DFT results

Ti2SiGe (space group Pmmm), +0.5% biaxial strain in the (001) plane; DFT-PBE; calculated energy band gap: 0.00 eV
tungsten aluminum boride (WAlB3) (space group Cm); SevenNet-0 (machine-learned potential); bulk elastic modulus: 221 GPa
HfSnS2Se2 (space group C2); DFT-PBEsol; ΔE_f: -0.65 eV per atom
SnGeSeTe (space group R3m), +3% uniaxial strain along [0001], other dimensions held; DFT (LDA); lowest Γ-point phonon frequency excluding acoustic modes (imaginary reported as negative): 65.31 cm^-1
RbLaPb2O6 (space group P4/mmm); MACE-MPA-0 (machine-learned potential) (remark: without LO-TO splitting); highest Γ-point phonon frequency: 548 cm^-1
lutetium gallium aluminum oxide (Lu2GaAlO6) (space group R3); DFT-r2SCAN; elastic stiffness coefficient c13: 85.73 GPa; elastic stiffness coefficient c33: 187.0 GPa; elastic stiffness coefficient c44: 87.24 GPa
dimercury difluoride (HgF) (space group P63mc); PBEsol+D3(BJ) (remark: doubtful: it includes the strain energy of another functional's geometry); energy relative to the I4/mmm phase: 294.3 meV/atom
TlBPAs (space group R3m), -3% biaxial strain in the (11-20) plane; DFT-PBE; DOS(E_F): 0.106 states/eV per atom; average in-plane stress (σ_xx + σ_yy)/2 (tensile > 0): -4.248 GPa
titanium orthosilicate (TiSiO4) (space group Cmmm); DFT-PBE; mean atomic volume: 9.4 Å³ per atom
hcp indium metal, started as hcp; DFT (LDA); mean atomic volume: 24.7 Å³ per atom [experiment: In (I4/mmm): volume 26.14 Å³/atom (diffraction)]
Ti5V2C2N5 (space group R3m), +3% biaxial strain in the (0001) plane, other dimensions held; DFT-PBE; mean nearest-neighbor separation: 2.144 Å; min. N–1NN distance: 2.126 Å; d_max from N to its first coordination shell: 2.206 Å
SiSn (space group P63mc), started as P63mc (form 2); PET-MAD-S 1.6 (machine-learned potential); mean atomic volume: 27.4 Å³ per atom
Au3InSn4 (space group P-3m1), -2.25% biaxial strain in the (11-20) plane, other dimensions held; PET-MAD-S 1.6 (machine-learned potential); ΔE vs. the undeformed cell: 9.804 meV/atom; average in-plane stress (σ_xx + σ_yy)/2 (tensile > 0): -3.058 GPa
hafnium tungsten ruthenium nitride (Hf2WRuN4) (space group Pmmm); DFT-PBE; mean atomic volume: 10.9 Å³ per atom
Sc4CN3 (space group Pm-3m); DFT (LDA); average DOS within approximately ±0.2 eV of the Fermi level: 0.233 states/eV per atom; Voigt–Reuss–Hill shear modulus: 147.4 GPa; Hill-averaged Young's modulus: 357.6 GPa; elastic stiffness coefficient c11: 408.3 GPa; elastic stiffness coefficient c12: 107.8 GPa; elastic stiffness coefficient c44: 145.5 GPa
strontium magnesium tungstate (Sr2MgWO6) (space group I4/m), -1% uniaxial strain along [001]; DFT (LDA) (remark: doubtful); directionally averaged hole effective mass (harmonic mean): 1.844 m0
In2NP (space group P-6m2); SCAN (remark: doubtful); average DOS within approximately ±0.2 eV of the Fermi level: 0.138 states/eV per atom
CsRbAgBiCl6 (space group F-43m); DFT (LDA) (remark: doubtful: it includes the strain energy of another functional's geometry); ΔE_f: -1.47 eV per atom
zirconium(IV) selenide (ZrSe2), 2D form; DFT-r2SCAN; electron affinity: 5.12 eV
ReCoCuPb intermetallic (space group F-43m); DFT-PBE; mean atomic volume: 15.3 Å³ per atom
Ge2SSe (space group Pmm2); revPBE (remark: doubtful: it includes the strain energy of another functional's geometry); ΔE_f: -0.16 eV per atom
Co2Pd2Mn intermetallic (space group R3m), +2.4% biaxial strain in the (0001) plane, other dimensions held; DFT-PBEsol; mean nearest-neighbor separation: 2.527 Å; min. Co–1NN distance: 2.420 Å; d_max from Co to its first coordination shell: 2.732 Å
CoNiCu intermetallic (space group Imm2); DFT-PBEsol; ΔE_f: 0.09 eV per atom
AlN (space group Fm-3m), -0.8% biaxial strain in the (111) plane; PET-MAD-S 1.6 (machine-learned potential) (remark: without LO-TO splitting); highest Γ-point phonon frequency: 469 cm^-1 [experiment: AlN (F-43m): highest zone-centre phonon 646 cm⁻¹ (film, infrared spectroscopic ellipsometry)]